{"formula": "HfGeS", "sg": "P4/nmm, No. 129", "experiment": "volume 17.25 Å³/atom (diffraction)", "xc": "DFT (LDA)", "volume [Å³/atom]": 16.5}
{"formula": "intermetallic TaNbMo2", "sg": "P4/mmm, No. 123", "xc": "DFT-PBEsol", "remark": "doubtful", "resistivity from phonons at 300 K (along c) [μΩ cm]": 4.554, "electron-phonon coupling constant λ": 0.269}
{"formula": "NaCl-type BaS", "case": "at p = 0.5 GPa", "experiment": "BaS (NaCl structure, Fm-3m) at ambient pressure: smallest direct gap 3.94 eV (2 K, at X)", "xc": "GW (G0W0@PBE)", "theoretical smallest direct gap [eV]": 3.600}
{"formula": "alpha-NiS", "sg": "P63/mmc", "experiment": "volume 13.60 Å³/atom (diffraction)", "xc": "DFT (LDA)", "volume [Å³/atom]": 12.5}